| Crystal | Symmetry | Theory | Remark | Result | lab value |
|---|---|---|---|---|---|
| orthorhombic Ta3N2 | Pbcn | r2SCAN meta-GGA | - | total magnetic moment per atom 0.0 μB per atom | - |
| V4O9(OH) | Aem2 | r2SCAN+U | - | max. atomic moment 0.63 Bohr magnetons; magnetization 0.00 T; magnetic energy difference ΔE = E_other − EFM (lowest-energy other order) -4.6 meV per magnetic atom | - |
| alpha-LaB3O6 | - | r2SCAN+rVV10 | - | bulk modulus B0 134 GPa | - |
| monoclinic AgScS2 | C2 | r2SCAN meta-GGA | - | ρ_calc 4.55 g/cm^3; formation energy ΔEcp relative to the most competing phases -8 meV atom⁻¹; energy of cohesion 4.63 eV per atom | - |
| rhombohedral Li2WTcO6 | R3 | r2SCAN+U | - | total magnetic moment per atom 0.0 μB per atom | - |
| tetragonal WMn3Al4Si4 | P4/nmm | r2SCAN meta-GGA | - | atomic volume 13 Å3/atom | - |
| MgCd2ZnTe4 | I-4 | r2SCAN meta-GGA | - | G 16 GPa; tensile modulus 43 GPa | - |
| triclinic AgCuPdO2 | P-1 | r2SCAN meta-GGA | - | ρ_calc 8.04 g/cm^3; formation energy ΔEcp relative to the most competing phases 42 meV atom⁻¹; energy of cohesion 3.84 eV per atom; DOS at EF 0.12 per eV per atom | - |
| cubic Co4AsO7 | F-43m | r2SCAN+U | - | G 49 GPa; tensile modulus 134 GPa | - |
| trigonal ZnScO | P-3 | r2SCAN meta-GGA | the magnetic order is undecided | max. atomic moment 0.22 Bohr magnetons; magnetization 0.02 T; spin polarization ratio at the Fermi energy (absolute value) 12 %; magnetic energy difference ΔE = E_other − EFM (lowest-energy other order) 0.0 meV per magnetic atom | - |
| monoclinic SbBSeS3 | P21/c | r2SCAN meta-GGA | - | atomic volume 26 Å3/atom | - |
| rhombohedral Zr3N4 | R-3m | r2SCAN meta-GGA | - | atomic volume 12 Å3/atom | Zr3N4 (I-43d): volume 10.94 Å³/atom (diffraction) |
| TaTc2O9 | P-3m1 | PBEsol+DMFT at 600 K, paramagnetic | - | DMFT mass renormalization 1.13; DMFT Sommerfeld coefficient Cel/T per formula unit 24.5 mJ/(mol K²); largest instantaneous local magnetic moment along one axis from DMFT 1.75 Bohr magnetons; largest persistent on-site moment along one axis in the paramagnetic DMFT solution 0.29 Bohr magnetons; DMFT gap in the paramagnetic phase 0.0 eV | - |
| tetragonal Na4AlNH4 | P4/mmm | r2SCAN+rVV10 | - | computed Eg (direct) 0.84 eV | - |
| rhombohedral HfNbFe3Al | R3m | DFT (PBEsol) | - | formation energy per atom -0.3 eV per atom | - |
| rhombohedral CsFe3V2O10 | R3 | r2SCAN+U | - | total magnetic moment per atom 0.0 μB per atom | - |
| BaCa2MnPHF4 | P4/nmm | r2SCAN meta-GGA | - | max. atomic moment 3.67 Bohr magnetons; magnetization 0.00 T; magnetic energy difference ΔE = E_other − EFM (lowest-energy other order) -578 meV per magnetic atom | - |
| tetragonal GeTc2O6 | P42/mnm | r2SCANh | - | formation energy per atom -1.8 eV per atom | - |
| orthorhombic K2MnO4 | Pnma | r2SCAN+U | - | current spin polarization along the optimal direction 0.00 %; max. AM spin splitting 0.00 eV; avg. altermagnetic splitting ΔE_avg 0.000 eV; energy of the lowest non-altermagnetic order relative to the lowest altermagnetic order -0.4 meV per magnetic atom | - |
| monoclinic CsSr4YAs4 | P21/m | r2SCAN meta-GGA | - | total magnetic moment per atom 0.0 μB per atom | - |
| Pd9Te | Cmmm | r2SCAN meta-GGA | - | G 37 GPa; tensile modulus 103 GPa | - |
| AgAs3 | I-42d | r2SCAN+rVV10 | - | atomic volume 24 Å3/atom | - |
| NbV2In | Fm-3m | DFT (PBEsol) | - | max. atomic moment 1.57 Bohr magnetons; magnetization 0.00 T; magnetic energy difference ΔE = E_other − EFM (lowest-energy other order) -90 meV per magnetic atom | - |
| rhombohedral In2Sb2Te3 | R-3m | HSE06 with spin-orbit coupling | - | computed band gap 0.0 eV | - |